Computed values

- TiPdPb (F-43m): r²SCAN0 calculated bandgap 1.34 eV
- CsK2Au3C6 (C2/m): vdW-DF calculated bandgap 2.34 eV
- Zr2TiVS8 (P-3m1): r²SCAN+D3(BJ) calculated bandgap 0.00 eV
- Ga2Te3 (I41md): vdW-DF2 calculated bandgap 0.79 eV [expt.: Ga2Te3 (sphalerite type, F-43m): band gap = 1.1 eV]
- PtSn2 (I4/mcm): DFT (r2SCAN) calculated bandgap 0.00 eV
- GaBN2 (P-6m2), at 2 GPa: DSH calculated bandgap 3.38 eV
- SrPbO3 (R-3c), on the lattice of SrTiO3: LAK calculated bandgap 2.02 eV [expt.: unstrained SrPbO3 (Pnma): band gap = 1.76 eV (optical)]
- CdZnSeTe (Pmm2): hybrid DFT (HSE06) calculated bandgap 1.53 eV
- Sr2Zr3O8 (C2/m), at 4 GPa: hybrid DFT (HSE06) calculated bandgap 5.58 eV
- B4P3As (P3m1), +2.4% shear strain between [11-20] and [1-100]: r²SCANh calculated bandgap 1.28 eV
- Ca3Sc3Ge2TaO14 (P321): hybrid DFT (HSE06) calculated bandgap 5.97 eV
- MgSnF6 (P312): PBE0 calculated bandgap 8.25 eV
- MgSc2O4 (Cmce), on the lattice of MgLu2O4: hybrid DFT (HSE06) calculated bandgap 4.89 eV
- Ti2NbCo8Al (Fmmm): hybrid DFT (HSE06) calculated bandgap 0.00 eV
- KBiHf2O6 (R3): DFT (PBEsol) calculated bandgap 3.35 eV
- Ge4SeS3 (Cm): DFT-LDA calculated bandgap 0.34 eV
- Mg3Zn3SeTe5 (P3m1): DFT (r2SCAN) calculated bandgap 1.45 eV
- CdSnO2 (Pmn21), -0.75% uniaxial strain along [010]: HSE06@PBE calculated bandgap 1.43 eV
- Hf4C3O (R-3m): hybrid DFT (HSE06) calculated bandgap 0.00 eV
- HgGaSbSe (R3m), on the lattice of HgGaSbTe: hybrid DFT (HSE06) calculated bandgap 0.00 eV
- FeCo2Rh (I-4m2), on the lattice of FeIr2Rh: DFT-LDA calculated bandgap 0.00 eV
- MnAlB (C2/m), +3.6% biaxial strain in the (001) plane, other dimensions held: hybrid DFT (HSE06) calculated bandgap 0.74 eV
- W2HfS2Se4 (P3m1): rev-vdW-DF2 calculated bandgap 0.00 eV
- SNF (P-421c), at 2 GPa: r²SCAN+D3(BJ) calculated bandgap 3.66 eV
- FePt5 (P4/mmm): DFT (r2SCAN) calculated bandgap 0.00 eV
- Bi3SbO2S4 (Cm), at 3 GPa: hybrid DFT (HSE06) calculated bandgap 1.76 eV
- C24H16S2 (P21/c), at 2 GPa: DD-r²SCANH calculated bandgap 2.94 eV
- CsPdO6Br (P312): DD-r²SCANH calculated bandgap 3.65 eV
- Nb3Te2 (I4/mmm): r²SCAN+D3(BJ) calculated bandgap 0.00 eV
- CdPb4S5 (I4/mmm), +1% uniaxial strain along [100]: LAK calculated bandgap 1.18 eV
- CuCN2 (P63/mmc): DFT (r2SCAN) calculated bandgap 0.00 eV
- Zn2HgSSe2 (Cmc21): r²SCAN50 calculated bandgap 4.32 eV